Computed values

[a thermal average over PBEsol's bands (fitted to HSE06's)] perovskite KMgH3, carriers: holes: valence-band conductivity effective mass based on HSE06 bands = 0.698 m_e
[r2SCAN] Ra-Pd-Hg compound Ra2Pd2Hg (Immm, No. 71): average volume per atom = 29.6 Å³/atom
[r²SCAN+rVV10] Na-Mg-Bi compound NaMgBi (Pnma, No. 62): ΔHf = -0.51 eV atom⁻¹
[r2SCAN] La-Cu-Ga compound LaCuGa6 (P4/mmm, No. 123): net magnetization = 0.00 Bohr magnetons per atom
[HSE06] Lu3Ag2AuO6 (C2/m): computed direct gap Eg^dir = 3.68 eV
[isotropic Eliashberg theory in PBEsol] ScRu2 (P63/mmc): superconducting transition temperature from isotropic Eliashberg theory = 6.8 K [expt.: superconducting temperature = 1.67 K (C14)]
[the learned potential PET-MAD, at its own relaxed structure and not DFT's] Cu-Au-Sn compound Cu2AuSn2 (I4/mmm, No. 139): MLIP-relaxed volume = 18.65 Å³/atom, MLIP formation energy (MLIP-relaxed structures) = 0.165 eV atom⁻¹, machine-learned force field energy above the hull of competing phases at MLFF-optimised geometries = 220 meV per atom
[r²SCAN with independent particles and HSE06's gap, where absorption reaches 1 per μm] potassium zirconium selenide (K4ZrSe4) (P-43m, No. 215) (remark: by direct transitions alone, 0.10 eV above the indirect gap): optical absorption edge taken at α = 1 μm⁻¹ = 3.65 eV
[r²SCAN+rVV10] thallium copper hafnium selenide (Tl2Cu2HfSe4) (C2/m, No. 12): computed energy band gap = 0.36 eV
[r2SCAN] Li2MgGeO4 (Pmn21, No. 31): εs = 5.9
[derived from harmonic phonons (r²SCAN, with PBE+U's Born charges)] α-Fe2O3 (R-3c, No. 167): harmonic vibrational heat capacity per unit volume at 298 K calculated with r2SCAN = 3.22 MJ/(m³·K)
[rev-vdW-DF2] lead indium iodide (Pb2InI5) (P3m1, No. 156): ΔHf = -0.56 eV atom⁻¹
[r2SCAN] BaHg2Tl6 (P-31m): ΔHf = -0.17 eV atom⁻¹
[r2SCAN] Zr4ON4 (I4/m, No. 87): net magnetization = 0.00 Bohr magnetons per atom
[HSE06] Be2As2Te (P2221, No. 17): computed energy band gap = 1.87 eV
[r2SCAN] BiSe2 (C2/m): computed direct gap Eg^dir = 0.94 eV, computed Eg^SOC = 0.34 eV
[r²SCAN+rVV10] indium sulfide (In2S3) (Pbcn, No. 60) (remark: without LO-TO splitting): maximum zone-center phonon frequency (no LO-TO splitting) = 366 1/cm [expt.: In2S3 (tetragonal defect spinel, I41/amd): highest zone-centre phonon = 367 cm⁻¹ (Raman scattering)]
[r²SCAN+U] lithium nickel iron oxide (Li4Ni3FeO8) (P-1, No. 2): average volume per atom = 8.6 Å³/atom
[r²SCAN+rVV10] calcium palladium hydride (Ca2PdH4) (I4/mmm, No. 139): ΔHf = -0.62 eV atom⁻¹
[r2SCAN] MgIn2GeO6 (R3): net magnetization = 0.00 Bohr magnetons per atom
[at 0 K, r²SCAN] BaTaO3F (Cmc21): maximum rij^S = 20.03 pm/V, clamped Pockels figure of merit n³r maximised over direction = 146.7 pm/V, maximum ratio of clamped n³r to the dielectric constant in the field direction = 5.92 pm/V
[r2SCAN] sodium gold selenide (NaAuSe) (Cmcm, No. 63): high-frequency dielectric constant ε∞ = 5.91
[r2SCAN] barium lead phosphide (BaPb2P2) (R3m, No. 160): ΔHf = -0.62 eV atom⁻¹
[r2SCAN] NaIO3 (R3c): high-frequency dielectric constant ε∞ = 3.36, min. optical phonon freq. (Γ point) = 93 1/cm, highest zone-centre vibrational frequency including the LO shift = 816 1/cm, mean polar phonon frequency = 175 1/cm
[r2SCAN] PbBOF3 (P21, No. 4): high-frequency dielectric constant ε∞ = 3.12, min. optical phonon freq. (Γ point) = 30 1/cm, highest zone-centre vibrational frequency including the LO shift = 1255 1/cm, mean polar phonon frequency = 38 1/cm
[r2SCAN] MgSnN2 (I-42d): calculated density = 5.09 g cm⁻³, cohesive energy of the solid = 4.12 eV atom⁻¹
[anisotropic Eliashberg theory in PBEsol] Na2B3C3 (P-62m, No. 189): anisotropic Eliashberg Tc = 67.3 K
[r2SCAN] Sr-Sn compound SrSn3 (R-3m, No. 166): vF (rms) = 5.68 10⁵ m/s, intermediate-to-minimum plasma frequency ratio = 1.0
[optB86b-vdW] ordered In0.5Al0.5PS4 (P222, No. 16): calculated density = 2.39 g cm⁻³, E_compound − E_competing phases = 70 meV per atom
[r²SCAN+rVV10] KMnAs (P4/nmm): net magnetization = 0.00 Bohr magnetons per atom
[a fit to the RPA's screening (on r²SCAN's bands)] strontium zinc oxide (SrZn4O5) (Amm2, No. 38): screening parameter μ = 1.40 Å⁻¹
[r2SCAN] LiSrH2F (P4mm, No. 99): computed energy band gap = 3.24 eV